When Co₂Ni₃Ag (P4/mmm, #123) (+1.5% biaxial (001) strain at constant perpendicular cell length) is calculated with DFT (r2SCAN), the theoretical band gap is 0.00 eV.

When rhombohedral C3S (biaxial ε∥ = -1.2%, (101̄0) plane) is calculated with DD-RSH-CAM, the theoretical band gap is 6.71 eV.

We ran r²SCANh on Be4Zn4S5Se3 (P3m1) and found that its theoretical band gap is 3.32 eV.

When Na2YBiTe3Se (Pm) (+2% biaxial strain in the (010) plane) is calculated with optB86b-vdW, the theoretical band gap is 1.52 eV.

We ran HSE06+D3(BJ) on ordered Hf₀.₅Zr₀.₅SeTe (P3̄m1, #164) (biaxial ε∥ = -1%, (0001) plane) and found that its theoretical band gap is 0.00 eV.

When SrMgAg₂In₂ (C2/m, #12) is calculated with hybrid DFT (HSE06), the theoretical band gap is 0.00 eV.

We ran hybrid DFT (HSE06) on CaB₂TiO₆ (R3̄c, #167) (at the lattice parameters of CaB₂HfO₆) and found that its theoretical band gap is 4.74 eV.

When Ga₂NAs (P4̄m2, #115) is calculated with r²SCANh (remark: doubtful: the k-mesh, or the interpolation on it, may be too coarse), the theoretical band gap is 0.23 eV.

When BaHfAs₂O₈ (C2/m, #12) (at the lattice parameters of BaTiAs₂O₈) is calculated with hybrid DFT (HSE06), the theoretical band gap is 6.18 eV.

We ran r²SCAN-L on MgSc₂HfO₆ (R3̄, #148) and found that its theoretical band gap is 4.83 eV.

We ran HLE17 on GeHfN₂O (Cm, #8) and found that its theoretical band gap is 2.66 eV.

We ran RS-DDH on CdInAlSe4 (I-4) and found that its theoretical band gap is 2.51 eV.

We ran rVV10 on YScTa (I4mm, #107) and found that its theoretical band gap is 0.00 eV.

When LaAuSn (P6₃mc, #186) (biaxial ε∥ = +1%, (0001) plane) is calculated with DFT (LDA), the theoretical band gap is 0.00 eV.

We ran hybrid DFT (HSE06) on MgZnSe2 (I-42d) and found that its theoretical band gap is 3.02 eV.

When Mg₃Hf₂ZrIr₃In₃ (Imm2, #44) is calculated with hybrid DFT (HSE06), the theoretical band gap is 1.15 eV.

We ran DSH+SOC on BaCaBeN₂ (Cmcm, #63) and found that its theoretical band gap is 2.37 eV.

We ran rVV10 on Hf2ZrS4Se2 (Cm) and found that its theoretical band gap is 0.74 eV.

We ran hybrid DFT (HSE06) on Al₃NPSb (P3m1, #156) and found that its theoretical band gap is 0.00 eV.

We ran hybrid DFT (HSE06) on HfMnAuRh (F-43m) and found that its theoretical band gap is 0.00 eV.

We ran GW (G₀W₀@r²SCAN) on ordered Mg₀.₆Zn₀.₄O (R3̄m, #166) and found that its theoretical band gap is 5.28 eV.

We ran DFT (PBEsol) on ZrSn₂O₆ (P3̄1m, #162) and found that its theoretical band gap is 3.10 eV.

When Ag2ZnSiS4 (Pc) is measured, the optical gap is 3.28 eV (at an unstated temperature, by diffuse reflectance spectroscopy). We ran DFT (r2SCAN) on Ag₂ZnSiS₄ (I4̄, #82) and found that its theoretical band gap is 2.12 eV.

We ran AM05 on SrAg₂PbS₄ (I4̄2m, #121) (uniaxial [100] strain of -0.75%) and found that its theoretical band gap is 0.00 eV.